HfPd₂Au₆ in C2/m, no. 12, (100) surface, 11.7 Å film by GGA-PBEsol => electron work function 4.75 eV
TiRu₆Si₅ in Cmmm, no. 65, (010) surface, 18.7 Å film by r2SCAN+SOC => electron work function 4.93 eV
Sc₅GeTe₄ in I4/m, no. 87, (100) surface, 4.6 Å film by GGA-PBEsol => electron work function 3.58 eV
tantalum diselenide (TaSe₂) in Cmce, no. 64, 2D sheet, 1 layer by r2SCAN+D3(BJ) => electron work function 5.54 eV; vs expt.: TaSe2 (P63/mmc): work function 5.5 eV (film, 4 layers, in-situ ultraviolet photoemission)
YHf₄Ru₅ in P4/mmm, no. 123, (110) surface, 9.1 Å film by HSE03 => electron work function 4.20 eV
Ta3Ge2 in P4/mbm, (100) surface, 10.2 Å film by optPBE-vdW => electron work function 4.60 eV
MnGeTe₃ in R-3, no. 148, 2D sheet, 1 layer by HSE06 hybrid DFT => electron work function 5.31 eV
Hf₄AlP in P4/mcc, no. 124, (101) surface, 6.1 Å film by GGA-PBEsol => electron work function 3.66 eV
Fe₄Ni in R-3m, no. 166, (0001) surface, 10.0 Å film by r2SCAN meta-GGA => electron work function 4.76 eV
La₆ZnBi₂ in P-62m, no. 189, (10-10) surface, 15.0 Å film by r2SCAN meta-GGA => electron work function 2.77 eV
BaCuSn in P4/nmm, no. 129, (100) surface, 7.0 Å film by GGA-PBEsol => electron work function 2.83 eV
Ca₂LaCu₄Ga₂ in C2/m, no. 12, (110) surface, 7.8 Å film by HSE12 => electron work function 3.17 eV